Calculated properties

LDA gives In2AlAsSb2 (Imm2) (remark: without LO-TO splitting) a maximum zone-center phonon frequency (no LO-TO splitting) of 320 cm-1. In experiments on Hg2GeSe4 (I-4), the volume is 25.93 Å³/atom (diffraction). PBEsol gives Hg2GeSe4 (I-4, No. 82) a volume per atom of 26.1 Å3/atom. PBEsol gives KBiHf2O6 (Pmm2) (-1.5% uniaxial strain along [100]) (remark: doubtful) a hole effective mass (harmonic mean over directions) of 1.671 m0. PBE gives Ta3S4 (C2/m) (+2% uniaxial strain along [100]) a N(E) within ~0.2 eV of EF of 0.401 states/eV per atom, an E_strain of 2.911 meV atom⁻¹ and a uniaxial normal stress (compression negative) of 2.675 GPa. r2SCAN predicts that Rb4Cd2CS2 (P4/mmm, No. 123) has a N(E) within ~0.2 eV of EF of 0.583 states/eV per atom. PBE gives K2Ca2AsBi (P4mm, No. 99) a bulk elastic modulus of 19 GPa. PBEsol predicts that Pd4GeSi (P-6m2, No. 187) has a volume per atom of 14.2 Å3/atom. PBE gives AgZn3 (P-6m2, No. 187) ((0001)-plane biaxial strain: +3.6%, cell clamped out of plane) an average nearest-neighbor distance of 2.771 Å, a shortest Ag nearest-neighbour distance of 2.816 Å and a d_max from Ag to its first coordination shell of 2.964 Å. PBE gives B3NP2 (Imm2, No. 44) ((100) biaxial strain, ε = +3%) (remark: doubtful) an effective mass of electrons of 0.37 m0. PBEsol predicts that alpha-germanium telluride (R3m, No. 160) has a calculated Eg^dir of 0.476 eV. HSE06@PBE gives LiCH3O3 (Pna21) a calculated VBM–CBM gap of 7.32 eV. PET-OMat-S+D3(BJ) (machine-learned potential) gives a 2D slab of magnesium bromide (remark: without LO-TO splitting) a maximum zone-center phonon frequency (no LO-TO splitting) of 332 cm-1. optB88-vdW predicts that ZrMoP (P-62m, No. 189) ((0001)-plane biaxial strain: +1.6%, cell clamped out of plane) (remark: doubtful: it includes the strain energy of another functional's geometry) has an E_strain of -17.76 meV atom⁻¹. As measured, NiAl (cubic, Pm-3m) has a formation enthalpy of -118.4 kJ/mol, or -0.6136 eV/atom (298 K). LDA gives nickel monoaluminide (P213, No. 198) (remark: doubtful: it includes the strain energy of another functional's geometry) a ΔEf of -0.65 eV/atom. PBE gives Hf3ZrNb2N6 (P3m1) (-3% biaxial strain in the (0001) plane) a cell parameter a of 3.100 Å, a c-axis lattice parameter of 16.04 Å, a ρ of 11.15 g/cc, an average nearest-neighbor distance of 2.220 Å, a shortest Hf nearest-neighbour distance of 2.209 Å and a d_max from Hf to its first coordination shell of 2.250 Å. PBEsol gives Co2NiCu2 (P3m1, No. 156) a cell parameter a of 2.473 Å, a c-axis lattice parameter of 20.30 Å, a ρ of 9.384 g/cc, an average nearest-neighbor distance of 2.441 Å, a shortest Ni nearest-neighbour distance of 2.417 Å and a d_max from Ni to its first coordination shell of 2.473 Å. SevenNet-0 (machine-learned potential) gives AlZrTaC3 (C2/c, No. 15) a bulk elastic modulus of 229 GPa. r2SCAN predicts that TiWN (P31m, No. 157) ((0001) biaxial strain, ε = -1.2%) has a N(E) within ~0.2 eV of EF of 0.384 states/eV per atom. LDA gives a sheet of WTaS2Se2 a N(E) within ~0.2 eV of EF of 0.550 states/eV per atom. PET-MAD-S 1.6 (machine-learned potential) gives Sn4Ge2Se3Te3 (P2/m) a bulk elastic modulus of 46 GPa. PBE gives PdPt3GeSi3 (Pm, No. 6) a N(E) within ~0.2 eV of EF of 0.259 states/eV per atom. In experiments on ScN (Fm-3m), the volume is 11.46 Å³/atom (diffraction). r2SCAN+rVV10 predicts that rock-salt scandium nitride has a volume per atom of 11.4 Å3/atom. r2SCAN gives GeTiN2 (R-3m, No. 166) (at p = 15 GPa) (remark: doubtful) a N(E) within ~0.2 eV of EF of 0.190 states/eV per atom. LAK predicts that WTa3O8 (Cm, No. 8) (at p = 6 GPa) has a N(E) within ~0.4 eV of EF of 0.226 states/eV per atom.